1. Al3PAs2 (No. 186): r2SCAN0 calculated maximum bandgap in the neighbourhood of the Fermi energy 3.248 eV, calculated HOMO-LUMO energy gap ΔE_HL 3.248 eV
2. ordered NbS0.5Se1.5 (No. 187), neutral sulfur on the selenium site (SSe) (site 3 of 3), calculated in a cell of 36 atoms: HSEsol density of states within about 0.4 eV of the Fermi energy 0.617 states/eV per atom
3. KTlCu2Cl4 (No. 23), (100)-oriented surface, 11.0-Å-thick slab: r2SCAN meta-GGA EA 3.27 eV
4. ordered Ba2.5Sr0.5Mg2 (No. 123), yttrium substitutional on barium (YBa) (4-fold site), 1 in every 20 substituted: DFT-LDA density of states within about 0.4 eV of the Fermi energy 0.980 states/eV per atom
5. NbMoS3Se, arsenic substitutional on selenium (AsSe) in a sheet, 1 in every 6 substituted: HSE06 hybrid DFT (remark: doubtful) vacuum work function 5.97 eV
6. MgZn2O3 (P-3m1), (11-20) surface, 7.5 Å film: GGA-PBEsol surface energy per unit area 1.84 J/m^2
7. KTcCl3 (Cc), S substituting for Cl (site 1 of 6), 1 in 24: r2SCAN meta-GGA substitution energy E_sub 0.93 eV
8. Ca3PdIn3Sn2 (No. 189), (10-10)-oriented surface, 19.6-Å-thick slab: r2SCAN+D3(BJ)-ATM vacuum work function 3.48 eV
9. ordered NbAs0.375P0.625 (No. 35), neutral phosphorus vacancy (VP) (site 2 of 3), calculated in a cell of 32 atoms: HSE06 hybrid DFT density of states within about 0.4 eV of the Fermi energy 0.254 states/eV per atom
10. MgZr3Pd12 (No. 123): r2SCAN meta-GGA density of states within about 0.4 eV of the Fermi energy 0.345 states/eV per atom
11. MgVO3 (No. 63), germanium substitutional on magnesium (Ge_{Mg}), 1 in every 8 substituted: r2SCAN+D3(BJ)-ATM total spin magnetic moment of the cell 8 Bohr magnetons, maximum local spin moment 0.817 Bohr magnetons
12. Mg3Pb4Se7 (No. 12), (100)-oriented surface, 8.3-Å-thick slab: PET-OMAD-S (machine-learned potential) surface energy per unit area 0.38 J/m^2
13. LaO2 (C2/m), (010) surface, 10.2 Å film: r2SCAN meta-GGA E_vac − E_VBM 3.75 eV
14. BaCaZnBi2 (No. 36), (100)-oriented surface, 4.8-Å-thick slab: HSE06 hybrid DFT calculated minimum direct band gap 1.241 eV
15. LiHAlPO5 (No. 2), lead substitutional on aluminum (PbAl) (site 1 of 2), 1 in every 4 substituted: GGA-PBEsol substitution energy E_sub 7.33 eV
16. IrRhZn4Si2 (No. 187): HISS calculated energy gap 0.00 eV
17. CuP2 (copper diphosphide) (No. 14): GGA-PBEsol lattice parameter a 5.743 Å, cell length b 4.765 Å, lattice constant c 7.438 Å [experiment: a = 5.8, b = 4.806, c = 7.526 Å (X-ray diffraction, on the paper's own axes)]
18. Ta6NbN7 (Pm), Hf substituting for Ta (site 2 of 3), 1 in 12: r2SCAN meta-GGA density of states within about 0.4 eV of the Fermi energy 0.233 states/eV per atom
19. TiSn2Pt2Se10, isolated sheet: GGA-PBEsol E_vac − E_VBM 5.53 eV
20. ordered In0.75Al0.125Ga0.125Se0.75S0.25 (No. 1): rev-vdW-DF2 ΔE_f -0.55 eV per atom
21. α-cristobalite SiO2 (P41212), (101) surface, 12.3 Å film: HSE06 hybrid DFT surface energy per unit area 0.62 J/m^2 [experiment: SiO2 (phase not stated): mean surface energy = 0.287 J/m² (surface free energy in vacuo)]
22. HfNb7Al2C6 (No. 156), boron substitutional on carbon (BC) (site 6 of 6), with 16.7% boron: DFT-LDA density of states within about 0.4 eV of the Fermi energy 0.262 states/eV per atom
23. Ti4CoCu3 (No. 99), silver substitutional on copper (AgCu) (next to 2 Co, 6 Cu and 6 Ti), 1 in every 12 substituted: r2SCAN meta-GGA lattice parameter a 4.326 Å, lattice constant c 5.994 Å, ⟨d⟩ from the doped site to its 14 NNs 2.824 Å, relative change in volume per atom 1.321 %
24. Pt2ZnGa2 (No. 127): r2SCAN meta-GGA lattice parameter a 6.959 Å, lattice constant c 3.224 Å, ρ 12.65 g/cm^3, ⟨d_NN⟩ 2.563 Å, minimum atomic pair distance r_min 2.545 Å